Crystal, Space group, System, Method, Remark, Formation energy per atom [eV/atom], expt.
HfZr2VS8, P-4m2, -, PBE, -, -1.1, -
TlBiTeSe, C2/m, -, AM05, -, -0.4, -
In2GeSiO7, Cm, -, PBEsol, -, -2.0, -
ordered In₀.₅Ga₀.₅S, P6̄m2, -, PBE+D3(BJ), -, -0.6, -
InBC, P-6m2, -, MACE-MPA-0 (machine-learned potential), doubtful: it relaxed to a cell whose proportions differ from the given one's by over 8%, 0.4, -
LaFe2Si2, I4/mmm, -, r²SCAN, doubtful: it includes the strain energy of another functional's geometry, -0.4, -
TaPtNi₂Si₄, Pm, -, PET-OMat-S (machine-learned potential), -, -0.3, -
A15 Nb3Sn, Pm-3n, -, PBE, doubtful: it includes the strain energy of another functional's geometry, -0.1, "NbSn0.3333 (alloy, Pm-3n): formation enthalpy -21.59 kJ/mol (298 K, Knudsen effusion mass spectrometry at high temperature)"
Zr₂CN, P3̄m1, -, PET-OMAD-S (machine-learned potential), -, -1.5, -
CaNi₃Ti₄O₁₂, Im3̄, -, PBE+U, -, -2.8, -
RbInPdO₃, Imm2, -, MACE-MPA-0 (machine-learned potential), -, -0.9, -
KScF₄, I4̄m2, -, PET-MAD-S 1.6 (machine-learned potential), -, -3.7, -
MgCdZn2O4, Amm2, -, PBEsol+D3(BJ), doubtful: it includes the strain energy of another functional's geometry, -1.6, -
WCrAl₈, C2/m, -, PET-OMat-S (machine-learned potential), -, -0.1, -
ordered Zr₀.₅Ti₀.₅N, P4/mmm, -, PBEsol, doubtful: it includes the strain energy of another functional's geometry, -1.9, -
SnWS₃Se, Ima2, -, PBE, doubtful: it includes the strain energy of another functional's geometry, -0.4, -
MgNiClBr₃, -, nanosheet, SevenNet-0 (machine-learned potential), -, -1.1, -
CdMgO2, R-3m, -, PBE+D3(BJ), -, -2.1, -
Ir₂N, Fm3̄m, -, r²SCAN, -, 1.5, -
Ta₃Hf₄TiSi₈, Pmm2, -, PBE, -, -0.4, -
Sr₂SnTiO₆, P4/mmm, -, PBEsol, -, -2.7, -
RuGe, P6₃/mmc, started as NiAs type, r²SCAN, -, -0.2, -
KLaF4, P-6m2, -, PBEsol, -, -3.5, -
Ni₆CSi₂, P6̄2m, -, PBEsol, -, -0.4, -